First-principles data

Ca₃Ag₂Al₇ (#166) was studied in r2SCAN meta-GGA (remark: without LO-TO splitting), where its highest optical phonon frequency at Γ equals 363 1/cm. V5S8 (C2/m) was studied in r²SCAN+U (remark: without LO-TO splitting), where its highest optical phonon frequency at Γ equals 419 1/cm. Within r2SCAN meta-GGA, Ca₂Ti₂O₅Se₂ (#12) (remark: without LO-TO splitting) is found to have a highest optical phonon frequency at Γ of 930 1/cm. C₆H₆Li₂O₆ (#12) was studied in r²SCAN+rVV10 (remark: without LO-TO splitting), where its highest optical phonon frequency at Γ equals 3514 1/cm. Within r2SCAN meta-GGA, YAuSnS₃ (#63) (remark: has imaginary modes; without LO-TO splitting) is found to have a highest optical phonon frequency at Γ of 347 1/cm. Within r²SCAN+rVV10, Ba₂MgBiSb (#36) (remark: without LO-TO splitting) is found to have a highest optical phonon frequency at Γ of 224 1/cm. Measurements on MgSO4 (Pnma) find a highest zone-centre phonon of 1256 cm⁻¹ (powder, Raman spectroscopy). Within r2SCAN meta-GGA, alpha-magnesium sulfate (remark: without LO-TO splitting) is found to have a highest optical phonon frequency at Γ of 1276 1/cm. Within r²SCAN+rVV10, PBr7 (Pnma) (remark: without LO-TO splitting) is found to have a highest optical phonon frequency at Γ of 479 1/cm. Ag₃HfF₈ (#221) was studied in r2SCAN meta-GGA (remark: has imaginary modes; without LO-TO splitting), where its highest optical phonon frequency at Γ equals 509 1/cm. In the lab, Ca3Fe2Si3O12 (Ia-3d) shows a highest zone-centre phonon of 995 cm⁻¹ (andradite, highest Raman-active band, Raman spectroscopy). Within r²SCAN+U, Ca₃Fe₂Si₃O₁₂ garnet (remark: without LO-TO splitting) is found to have a highest optical phonon frequency at Γ of 992 1/cm. Within r2SCAN meta-GGA, Cd₂ZnS₃ (#44) (remark: without LO-TO splitting) is found to have a highest optical phonon frequency at Γ of 313 1/cm. Within r²SCAN+rVV10, Cu₂As₄S₃Cl₂ (#11) (remark: without LO-TO splitting) is found to have a highest optical phonon frequency at Γ of 376 1/cm. Within r2SCAN meta-GGA, CaTa2N4 (Cmcm) (remark: has imaginary modes; without LO-TO splitting) is found to have a highest optical phonon frequency at Γ of 882 1/cm. YScIrO6 (P-31c) was studied in r2SCAN meta-GGA (remark: without LO-TO splitting), where its highest optical phonon frequency at Γ equals 735 1/cm. molybdenum sesquisulfide (Mo₂S₃) (#11) was studied in r2SCAN meta-GGA (remark: has imaginary modes; without LO-TO splitting), where its highest optical phonon frequency at Γ equals 469 1/cm. CuMg₂(PO₄)₂ (#2) was studied in r2SCAN meta-GGA (remark: without LO-TO splitting), where its highest optical phonon frequency at Γ equals 1116 1/cm. AgIn₃P₂Te₂ (#115) was studied in r²SCAN+rVV10 (remark: without LO-TO splitting), where its highest optical phonon frequency at Γ equals 310 1/cm. HfGe (#225) was studied in r2SCAN meta-GGA (remark: without LO-TO splitting), where its highest optical phonon frequency at Γ equals 222 1/cm. defect chalcopyrite HgIn₂Te₄ was studied in r²SCAN+rVV10 (remark: without LO-TO splitting), where its highest optical phonon frequency at Γ equals 178 1/cm. ScVCo₂Sb₂ (#31) was studied in r2SCAN meta-GGA (remark: without LO-TO splitting), where its highest optical phonon frequency at Γ equals 316 1/cm. Measurements on NiWO4 (wolframite, monoclinic P2/c) find a highest zone-centre phonon of 890 cm⁻¹ (powder, Raman spectroscopy). nickel tungstate (NiWO₄) (#12) was studied in r²SCAN+U (remark: without LO-TO splitting), where its highest optical phonon frequency at Γ equals 1013 1/cm. LaMg3As3 (P63/mmc) was studied in r²SCAN+rVV10 (remark: has imaginary modes; without LO-TO splitting), where its highest optical phonon frequency at Γ equals 358 1/cm. RbAs (#19) was studied in r²SCAN+rVV10 (remark: without LO-TO splitting), where its highest optical phonon frequency at Γ equals 209 1/cm. Within r2SCAN meta-GGA, YAl₃C₃ (#194) (remark: has imaginary modes; without LO-TO splitting) is found to have a highest optical phonon frequency at Γ of 852 1/cm.